PBEsol predicts that the cobalt nickel germanide CoNi3Ge4 (Pm) (uniaxial [001] strain of -1%) has a lattice constant a of 5.313 Å, a lattice constant b of 3.403 Å, a lattice constant c of 5.743 Å, a density of 8.405 g/cm³, a mean distance to the nearest neighbour of 2.316 Å and a shortest distance from Ni to its first shell of neighbours of 2.307 Å. PET-OMat-S (machine-learned potential) gives Cd3PSb (Cmme) (remark: without LO-TO splitting) a highest zone-center phonon of 244 cm-1. PBEsol+SOC gives the tantalum niobium carbide TaNb3C4 (Cmmm) (under biaxial strain of +2% in the (001) plane) a density of states within about 0.2 eV of the Fermi level of 0.369 states/eV per atom. revTPSS gives the calcium indium silicide CaIn2Si2 (P4mm) (ε_biax = +3% in the (001) plane, all other strains zero) (remark: doubtful) a density of states within about 0.2 eV of the Fermi level of 0.190 states/eV per atom. r2SCAN+rVV10 predicts that Mo3ReS5Se3 (P3m1) has a density of states within about 0.4 eV of the Fermi level of 0.272 states/eV per atom. PET-OMat-S (machine-learned potential) predicts that the thorium indium carbide ThIn4C4 (I4/m) has a volume of 17 Å³/atom. LDA predicts that 1T-HfSe2 (under biaxial strain of +1.5% in the (0001) plane) (remark: doubtful: the gap is so narrow that the bands may be crossed or inverted) has a calculated smallest direct gap of 1.091 eV. In the lab, unstrained HfSe2 (1T, P-3m1) shows a smallest direct gap of 2.02 eV (reflectivity). PBE+D3(BJ) gives W3MoS2Se6 (P3m1) (uniaxial [1-100] strain of -3%) a calculated band gap of 0.7 eV. PBEsol predicts that GaBSiO (P3m1) (P = 10 GPa) has a density of states within about 0.2 eV of the Fermi level of 0.209 states/eV per atom. PET-MAD-S 1.6 (machine-learned potential) predicts that the hafnium zirconium oxide HfZr3O8 (I-42m) (uniaxial [110] strain of -1%) has an energy relative to the unstrained cell of 0.828 meV/atom and a uniaxial stress, positive in tension of -2.485 GPa. LDA gives Co2B (I4/mcm) (on the lattice of Mo2B) a density of states within about 0.2 eV of the Fermi level of 1.257 states/eV per atom, a spin polarisation near the Fermi level of -71.13 % and a largest spin moment on one atom of 1.367 μB. As measured, unstrained Co2B (tetragonal I4/mcm) has an ordered moment of 0.76 μB (for Co, magnetization). PBE predicts that the platinum nickel germanide PtNiGe2 (Pmc21) (under biaxial strain of -1.6% in the (001) plane) has a longest distance from Ge to its first shell of neighbours of 2.950 Å and a strain normal to the (001) plane of 1.916 %. PET-OMat-S (machine-learned potential) gives K6MnO4 (P63mc) a bulk modulus of 30 GPa. MACE-MPA-0 (machine-learned potential) predicts that an ultrathin sheet of CrGaS2Br2 has a mean in-plane Young's modulus of the sheet of 56.85 N/m. PBEsol gives intermetallic W3Mo (P2/m) a lattice constant a of 2.725 Å, a lattice constant b of 4.456 Å, a lattice constant c of 5.220 Å, a density of 17.23 g/cm³ and a mean distance to the nearest neighbour of 2.724 Å. PBE+D3(BJ) gives TaNb3S4Se4 (P3m1) (+3.6% biaxial strain in the (0001) plane) a strain normal to the (0001) plane of -1.921 %.